Simulation summary

Calculations on Ge₂SeTe [Cm, no. 8] (+2% biaxial strain in the (010) plane, other dimensions held) with DFT (r2SCAN) yield a hole mass (harmonic mean over directions) of 0.269 m_e, an energy relative to the unstrained cell of 4.320 meV/atom and a mean in-plane stress, positive in tension of 1.415 GPa.
With PBE+D3(BJ), we obtain for BiSb₅Te₆ [P3m1, no. 156] a formation energy of -0.1 eV per atom.
With SevenNet-l3i5 (machine-learned potential), we obtain for IrCuAl₅ [Cm, no. 8] a volume of 15 Å³ per atom.
Calculations on SnSi₃ [P3m1, no. 156] (at 1 GPa) with GFN1-xTB (tight binding) (remark: without LO-TO splitting) yield a highest zone-center phonon of 458 cm⁻¹.
Calculations on MnAl₂TiO₆ [R3, no. 146] with DFT-PBE yield a largest spin moment on one atom of 4.717 μB.
With PET-OMat-S (machine-learned potential), we obtain for Ge3Si5 [Pm] (-2.4% uniaxial strain along [100]) a volume of 21 Å³ per atom.
With DFT (r2SCAN), we obtain for CrNbSe4 [Cmmm] (on the lattice of CrNbS4) a magnetic moment of 0.4 μB per atom.
With TPSS, we obtain for Zn₄S₂SeTe [Pmm2, no. 25] (-3% biaxial strain in the (010) plane, other dimensions held) an energy relative to the unstrained cell of 29.90 meV/atom and a mean in-plane stress, positive in tension of -4.966 GPa.
With DFT-PBE, we obtain for B₃As₃N₈ [Pm, no. 6] a density of 4.365 g/cm³, a mean distance to the nearest neighbour of 1.655 Å, a lattice constant a of 7.232 Å, a lattice constant b of 2.812 Å, a lattice constant c of 7.689 Å and a β of the conventional cell of 116.1 °.
Calculations on In3GaO6 [R3] (+1.12% shear strain between [0001] and [11-20]) with PBE0@PBE yield a calculated smallest direct gap of 3.401 eV.
Calculations on rock-salt cerium monoxide (-1.5% biaxial strain in the (111) plane) with PBE+SOC (remark: doubtful) yield a density of states within about 0.2 eV of the Fermi level of 1.533 states/eV per atom.
Calculations on TiSTe [P-3m1, no. 164] with DFT (LDA) yield a density of states within about 0.2 eV of the Fermi level of 0.622 states/eV per atom.
Calculations on pyrite-type ruthenium dioxide with DFT-PBEsol yield a density of 7.901 g/cm³, a mean distance to the nearest neighbour of 1.973 Å, a lattice constant a of 4.818 Å and a shortest distance from Ru to another atom of 1.973 Å. Measurements on it find a = 4.859 Å (time-of-flight neutron powder diffraction). Measurements on RuO2 (tetragonal, P42/mnm) find a density of 6970 kg/m³ (298 K).
Calculations on TiSi3O8 [P-6m2] (P-6m2 order with 50% unlike pairs) with DFT-PBE (remark: doubtful: it includes the strain energy of another functional's geometry) yield a formation energy of -2.8 eV per atom.
With DFT (r2SCAN), we obtain for Ge₂O₃ [P2₁/c, no. 14] a density of 5.860 g/cm³, a mean distance to the nearest neighbour of 1.900 Å, a lattice constant a of 6.866 Å, a lattice constant b of 4.901 Å, a lattice constant c of 7.135 Å and a β of the conventional cell of 114.1 °.
With DFT-PBEsol, we obtain for tiemannite (mercury selenide) (remark: without LO-TO splitting) a highest zone-center phonon of 123 cm⁻¹. Experimentally, HgSe (F-43m) has a highest zone-centre phonon of 132 cm⁻¹ (far-infrared reflectivity).
With DFT-PBE, we obtain for hcp chromium (remark: doubtful) an energy relative to the bcc structure of 407.2 meV/atom.
Calculations on a sheet of BiSbIBr5 (+0.75% biaxial strain in its plane) with DFT-PBE yield an energy relative to the unstrained cell of 0.283 meV/atom and a mean in-plane stress, positive in tension of 0.124 N/m.
With DFT-PBEsol, we obtain for LiMoN₂ [R-3m, no. 166] a density of states within about 0.2 eV of the Fermi level of 0.506 states/eV per atom and a mean Fermi velocity of 3.712 10⁵ m/s.
With rev-vdW-DF2, we obtain for Sc₂Ge₂O₅ [P-3m1, no. 164] an electron effective mass of 0.63 electron masses.
Calculations on Pb2AsTaO6 [Amm2] with MACE-MPA-0 (machine-learned potential) yield a formation energy of -1.9 eV per atom.
With DFT (LDA), we obtain for ZrTiN2 [P3m1] a volume of 10 Å³ per atom.
With DFT-PBEsol, we obtain for IrCoAl₄ [Cmmm, no. 65] (-1.5% uniaxial strain along [100]) a lattice constant a of 5.336 Å, a lattice constant b of 8.409 Å, a lattice constant c of 4.185 Å, a density of 6.351 g/cm³, a mean distance to the nearest neighbour of 2.472 Å and a shortest distance from Ir to its first shell of neighbours of 2.490 Å.
Calculations on wurtzite cadmium sulfide (+2.25% shear strain between [11-20] and [0001]) with HSE06@PBE yield a calculated smallest direct gap of 1.950 eV. In experiments on unstrained CdS (hexagonal, P63mc), the band gap is 2.42 eV.
With GW (G0W0@PBE), we obtain for CsGeI2Br [Pmmm] (+2% uniaxial strain along [100]) a calculated band gap of 2.4 eV.
Calculations on V4SSe7 [P3m1] with DFT (LDA) yield a density of states within about 0.4 eV of the Fermi level of 0.761 states/eV per atom, a spin polarisation near the Fermi level of -3.27 % and a largest spin moment on one atom of 0.284 μB.
With revPBE+U, we obtain for Sr₂RuFeO₆ [P4/mmm, no. 123] a magnetic moment of 0.8 μB per atom.
Calculations on Pd₄GeSi [C2/m, no. 12] with MACE-MPA-0 (machine-learned potential) yield a formation energy of -0.5 eV per atom.
Calculations on CaSnO₂ [R3m, no. 160] (on the lattice of BaSnO2) with DFT-PBE yield a mean distance to the nearest neighbour of 2.257 Å and a mean distance from the Ca site to its 4 nearest neighbours of 2.524 Å.
With DFT (LDA), we obtain for cubic vanadium carbide a density of states within about 0.2 eV of the Fermi level of 0.567 states/eV per atom, a mean Fermi velocity of 4.641 10⁵ m/s, a shear modulus (Hill average) of 243.6 GPa, a Young's modulus (Hill average) of 593.1 GPa, an elastic constant C11 of 749.5 GPa and an elastic constant C12 of 149.8 GPa. As measured, it has a shear modulus of 157 GPa (298 K) and a Young's modulus of 434 GPa (B1).
With DFT-PBE, we obtain for cubic vacancy-ordered double perovskite rubidium hexaiodostannate (-2.4% biaxial strain in the (001) plane) a calculated band gap of 0.0 eV.
With DFT (r2SCAN), we obtain for LuAgSSe [I4₁md, no. 109] a hole mass (harmonic mean over directions) of 0.527 m_e.